Volume, by material and method

### RbVOF3 (Pbam)
| source | value | notes |
|---|---|---|
| r²SCAN+U | 16.04 Å³/atom | calculated |
| experiment | 15.86 Å³/atom | 93 K, diffraction |

### C5H5Cl2N3 (Iba2)
| source | value | notes |
|---|---|---|
| r²SCAN+rVV10 | 10.75 Å³/atom | calculated |
| experiment | 11.09 Å³/atom | 103 K, diffraction |

### BPS4 (I222)
| source | value | notes |
|---|---|---|
| r²SCAN+D4 | 21.95 Å³/atom | calculated |
| rev-vdW-DF2 | 21.54 Å³/atom | calculated |
| HSE06+D3 | 20.94 Å³/atom | calculated |
| PET-OMat-S+D3(BJ) (machine-learned potential) | 21.3 Å³/atom | calculated |
| r²SCAN | 23.77 Å³/atom | calculated |
| experiment | 22.15 Å³/atom | diffraction |

### C32H22Br2O2 (P-1)
| source | value | notes |
|---|---|---|
| rVV10 | 10.12 Å³/atom | calculated |
| HSE06+D3(BJ) | 10.22 Å³/atom | calculated |
| r²SCAN+D3(BJ) | 10.16 Å³/atom | calculated |
| experiment | 10.48 Å³/atom | 153 K, diffraction |

### YMoB4 (Pbam)
| source | value | notes |
|---|---|---|
| r²SCAN | 10.58 Å³/atom | calculated |
| r²SCAN+rVV10 | 10.54 Å³/atom | calculated |
| HSE | 10.46 Å³/atom | calculated |
| experiment | 10.51 Å³/atom | diffraction |

### Cu(SO2)4(AsF6)2 (P21/c)
| source | value | notes |
|---|---|---|
| r²SCAN+rVV10 | 14.58 Å³/atom | calculated |
| experiment | 15.56 Å³/atom | diffraction |

### C8H4F4N2O4 (C2/c)
| source | value | notes |
|---|---|---|
| r²SCAN+rVV10 | 10.24 Å³/atom | calculated |
| experiment | 10.95 Å³/atom | 299 K, diffraction |

### KBiSe2 (R-3m)
| source | value | notes |
|---|---|---|
| GGA-PBE | 31.37 Å³/atom | calculated |
| vdW-DF2 | 33.2 Å³/atom | calculated |
| PBE0 | 30.45 Å³/atom | calculated |
| DFT-LDA | 28.59 Å³/atom | calculated |
| GGA-PBEsol | 29.63 Å³/atom | calculated |
| experiment | 30.22 Å³/atom | 298 K, diffraction |

### C3H8ClNO4 (P21/c)
| source | value | notes |
|---|---|---|
| r²SCAN+D3(BJ) | 8.925 Å³/atom | calculated |
| r²SCAN+rVV10 | 8.81 Å³/atom | calculated |
| HSE06+D3 | 9.097 Å³/atom | calculated |
| r²SCAN+D3(BJ)-ATM | 9.009 Å³/atom | calculated |
| rVV10 | 9.028 Å³/atom | calculated |
| experiment | 9.71 Å³/atom | 293 K, diffraction |

### C6H4BF3N2Se (P-1)
| source | value | notes |
|---|---|---|
| r²SCAN+rVV10 | 11.21 Å³/atom | calculated |
| experiment | 11.80 Å³/atom | 296 K, diffraction |

### orthorhombic antiperovskite Ca3GeO (Pnma)
| source | value | notes |
|---|---|---|
| r²SCAN+rVV10 | 20.65 Å³/atom | calculated |
| GGA-PBE | 21.31 Å³/atom | calculated |
| HSE | 21.04 Å³/atom | calculated |
| r²SCAN | 20.87 Å³/atom | calculated |
| experiment | 21.12 Å³/atom | diffraction |

### Rb2HgB9Se9 (P-1)
| source | value | notes |
|---|---|---|
| r²SCAN | 24.51 Å³/atom | calculated |
| experiment | 23.40 Å³/atom | diffraction |